DFT results

| compound | space group | system | experiment | method | remark | result |
|---|---|---|---|---|---|---|
| TaPd$_{6}$Zn | P4/mmm | - | - | MS-B86bl | - | formation energy -0.50 eV per atom |
| ordered Zr$_{2}$Se$_{0.5}$S$_{0.5}$ | C2/m | - | - | DFT-PBEsol | - | bulk modulus 122 GPa |
| Al4P3As | P-4m2 | +2% biaxial strain in the (001) plane | - | DD-RSH-CAM | - | calculated smallest direct gap 2.084 eV |
| Hf$_{3}$Mo$_{2}$WN$_{6}$ | R32 | - | - | DFT-PBEsol | doubtful: the cell and its end members may not have kept one structure | energy of mixing from HfWN2 and HfMoN2 in the P-6m2 structure -5.974 meV/atom |
| cubic BaZrO$_{3}$ | Pm-3m | shear strain of +3% between the [110] and [001] directions | unstrained BaZrO3 (cubic perovskite, Pm-3m): highest zone-centre phonon 516 cm⁻¹ (single crystal, infrared reflectivity with Kramers-Kronig analysis) | SG4 | without LO-TO splitting | highest zone-center phonon 513 cm⁻¹ |
| La$_{6}$Pb$_{3}$O$_{2}$ | I4/mmm | - | - | DFT-PBEsol | - | elastic constant C33 114.5 GPa; elastic constant C44 26.48 GPa; Poisson's ratio (Hill average) 0.293; longitudinal speed of sound in a polycrystal 3.583 km/s; transverse speed of sound in a polycrystal 1.938 km/s; elastic Debye temperature 210.6 K |
| Hf$_{2}$VRh$_{9}$ | P-3m1 | - | - | r2SCAN+SOC | - | density of states within about 0.4 eV of the Fermi level 0.765 states/eV per atom; energy of mixing from VRh3 and HfRh3 in the Pm-3m structure 9.037 meV/atom |
| TiRh$_{2}$In | P4/mmm | - | - | DFT-r2SCAN | doubtful | resistivity times mean free path, ρλ (along c) 53.58 10⁻¹⁶ Ω m² |
| ordered Mg$_{0.2}$Cd$_{0.8}$O | I4/m | ε$_{biax}$ = +1% in the (100) plane | - | DFT-HSE06 | - | calculated band gap 1.30 eV |
| CoPt3Ni4 | P4/mmm | - | - | MACE-MPA-0 (machine-learned potential) | without LO-TO splitting | highest zone-center phonon 235 cm⁻¹ |
| Cs$_{2}$PtF$_{6}$ | Fm-3m | - | - | DFT-HSE06 | - | calculated band gap 5.04 eV |
| LaAgPb | P6$_{3}$mc | - | - | optPBE-vdW | - | formation energy -0.51 eV per atom |
| WMo$_{2}$SSe$_{5}$ | Cm | - | - | r2SCAN+rVV10+SOC | - | hole mass (harmonic mean over directions) 0.844 m_e |
| MnAlF$_{5}$ | Immm | - | - | DFT-PBEsol | without LO-TO splitting | highest zone-center phonon 658 cm⁻¹ |
| AlInSi$_{2}$O$_{7}$ | C2 | - | - | r2SCAN-L | - | calculated band gap 3.80 eV |
| La$_{2}$AsTe | R-3m | ε$_{biax}$ = +1% in the (11-20) plane | - | PET-OMat-S (machine-learned potential) | - | lowest optical phonon at the zone centre (negative if imaginary) 90.65 cm⁻¹ |